DFT results

We ran PET-OMat-S (machine-learned potential) on Ta₂NiAl₃ (space group P6₃/mmc) and found that its mean atomic volume is 14.8 Å^3/atom.
When RbGaPH (space group P3m1) is calculated with PET-MAD-S 1.6 (machine-learned potential), the mean atomic volume is 21.1 Å^3/atom.
When HfNb₃Ag₄Ge₈ (space group I4mm) is calculated with r2SCAN, the mean atomic volume is 17.0 Å^3/atom.
We ran PBEsol on La4Zr3TiSi4 (space group I-42m) and found that its mean atomic volume is 23.4 Å^3/atom.
When Nb3TiC2Ge2 (space group P3m1) is calculated with PBEsol, the mean atomic volume is 13.8 Å^3/atom.
When Ca₂BiS (space group R3̄m) is calculated with PET-OMat-S (machine-learned potential), the mean atomic volume is 28.2 Å^3/atom.
We ran BEEF-vdW on CSi3 (space group Pmmn) and found that its mean atomic volume is 15.0 Å^3/atom.
When Ni₆Ga₂N (space group Fm3̄m) is calculated with MACE-MPA-0 (machine-learned potential), the mean atomic volume is 11.1 Å^3/atom.
We ran r2SCAN on AlB₃As₄ (space group R3m) and found that its mean atomic volume is 15.8 Å^3/atom.
When Sr₄Pd₄Au₄As₄BiSb₃ (space group I4mm) is calculated with SevenNet-0 (machine-learned potential), the mean atomic volume is 24.0 Å^3/atom.
We ran r2SCAN+D3(BJ) on KInAs (space group P1̄) and found that its mean atomic volume is 30.4 Å^3/atom.
We ran r2SCAN on Sn₆AsTe₃S₂ (space group C2/m) and found that its mean atomic volume is 27.9 Å^3/atom.
When Li4Hf3TiRh4Pb4 (space group P-43m) is calculated with MACE-MPA-0+D3(BJ) (machine-learned potential), the mean atomic volume is 16.4 Å^3/atom.
We ran PBEsol on SrCuBi (space group R3m) and found that its mean atomic volume is 27.5 Å^3/atom.
When Ba₂Sr₂Pd₂Au (space group R3m) is calculated with r2SCAN, the mean atomic volume is 32.3 Å^3/atom.
When La₄CoBi₂ (space group Cmmm) is calculated with BEEF-vdW, the mean atomic volume is 31.6 Å^3/atom.
When TiNbSi₄ (space group C2/m) is calculated with r2SCAN+D3(BJ), the mean atomic volume is 14.3 Å^3/atom.
When MnFe₄PtNi₄ (space group P4mm) is calculated with SevenNet-l3i5 (machine-learned potential) (remark: doubtful: it relaxed to a cell whose proportions differ from the given one's by over 8%), the mean atomic volume is 11.8 Å^3/atom.
When PdPb₂ (space group I4/mcm) is calculated with PBEsol, the mean atomic volume is 22.9 Å^3/atom. Measurements on PdPb2 (I4/mcm) find a volume of 22.95 Å³/atom (diffraction).
When Zn₄Al (space group R3̄m) is calculated with r2SCAN, the mean atomic volume is 14.7 Å^3/atom.
We ran PET-MAD-S 1.6 (machine-learned potential) on Ti₆Si₃N₂ (space group C2/m) and found that its mean atomic volume is 13.8 Å^3/atom.
When Ni₄Cu₂Ag (space group Amm2) is calculated with MACE-MPA-0 (machine-learned potential), the mean atomic volume is 12.2 Å^3/atom.
When CrPd₃Cu₃ (space group P6₃/m) is calculated with r2SCAN (remark: not the ground state), the mean atomic volume is 13.6 Å^3/atom.
When foordite (Nb₂SnO₆) is calculated with r2SCAN, the mean atomic volume is 13.0 Å^3/atom. Experiment gives it a volume of 12.87 Å³/atom (diffraction).
We ran r2SCAN on BaSr₄Au₂O₈ (space group I4/mmm) and found that its mean atomic volume is 15.7 Å^3/atom.
We ran r2SCAN on Ag₁₂Sn₃Sb (space group Fmm2) and found that its mean atomic volume is 19.0 Å^3/atom.
When NaNiO₂ (space group Pmmn) is calculated with PET-OMat-S (machine-learned potential), the mean atomic volume is 10.4 Å^3/atom. Experiment gives NaNiO2 (C2/m) a volume of 9.98 Å³/atom (diffraction).
We ran r2SCAN on Ta₂PtCoCu₂Al₂ (space group P4̄m2) and found that its mean atomic volume is 14.1 Å^3/atom.
When Cs2CaZn2Se4 (space group C2/m) is calculated with vdW-DF-C09, the mean atomic volume is 27.9 Å^3/atom.
We ran HSE06+D3 on AgGaP₂Se₄S₂ (space group C2) and found that its mean atomic volume is 23.1 Å^3/atom.
When CsKHgTe (space group P4222) is calculated with r2SCAN, the mean atomic volume is 40.8 Å^3/atom.
We ran r2SCAN on Nb₂SnPb₃ (space group Fdd2) and found that its mean atomic volume is 23.9 Å^3/atom.